Simulation summary

Within HSE06, KNpCl6 (space group P-31c) is found to have a calculated smallest direct gap of 2.72 eV.
Tb2GeTaN5 (space group Cmc21) was studied in HSE06 (remark: 4f levels left out), where its calculated smallest direct gap equals 1.39 eV, its calculated E_gap with SO coupling equals 1.06 eV and its calculated direct band gap with SOC equals 1.37 eV.
Within r2SCAN+rVV10, Ba2USbSe6 (space group P21/c) is found to have a calculated smallest direct gap of 0.68 eV and a calculated E_gap with SO coupling of 0.56 eV.
lutetium scandate (LuScO3) (space group Pnma) was studied in HSE06, where its calculated smallest direct gap equals 6.51 eV and its calculated E_gap with SO coupling equals 6.37 eV.
KSr2ScCl8 (space group P2/m) was studied in HSE06, where its calculated smallest direct gap equals 5.33 eV and its calculated E_gap with SO coupling equals 5.29 eV.
Within HSE06, Ba2GeO2S2 (space group P21/m) is found to have a calculated smallest direct gap of 4.02 eV and a calculated E_gap with SO coupling of 4.01 eV.
Pm5Re2O12 (space group C2/m) was studied in HSE06 (remark: 4f levels left out), where its calculated smallest direct gap equals 1.31 eV.
Within GW (G₀W₀@r2SCAN), Ca4ZrN4 (space group P-1) is found to have a calculated smallest direct gap of 2.37 eV, a quasiparticle weight at the valence band maximum of 0.73, a Z factor at the conduction band edge of 0.80, a calculated E_gap with SO coupling of 2.26 eV and a calculated direct band gap with SOC of 2.37 eV.
As measured, CaMoO4 (I41/a) has a band gap of 3.87 eV (powder, optical band gap). Within HSE06, calcium molybdate (CaMoO4) (space group C2/m) is found to have a calculated smallest direct gap of 5.52 eV and a calculated E_gap with SO coupling of 5.52 eV.
Na3Mo(PO4)2 (space group P-3m1) was studied in HSE06, where its calculated smallest direct gap equals 3.80 eV.
K3SbS4 (space group Cmc21) was studied in HSE06, where its calculated smallest direct gap equals 3.40 eV, its calculated E_gap with SO coupling equals 3.39 eV and its calculated direct band gap with SOC equals 3.39 eV.
Within HSE06, LaH2I (space group P-3m1) is found to have a calculated smallest direct gap of 3.43 eV, a calculated E_gap with SO coupling of 2.89 eV and a calculated direct band gap with SOC of 3.39 eV.
Within r2SCAN+U+rVV10, CsAgFeCl6 (space group C2) is found to have a calculated smallest direct gap of 0.69 eV.
Hf3TiSe8 (space group R-3m) was studied in r2SCAN+rVV10, where its calculated smallest direct gap equals 0.29 eV and its calculated E_gap with SO coupling equals 0.11 eV.
CaBi2O4 (space group Pnma) was studied in r²SCAN, where its calculated smallest direct gap equals 2.42 eV and its calculated E_gap with SO coupling equals 1.97 eV.
Within HSE06, TlCaO2Cl (space group P21/m) is found to have a calculated smallest direct gap of 3.56 eV, a calculated E_gap with SO coupling of 3.16 eV and a calculated direct band gap with SOC of 3.57 eV.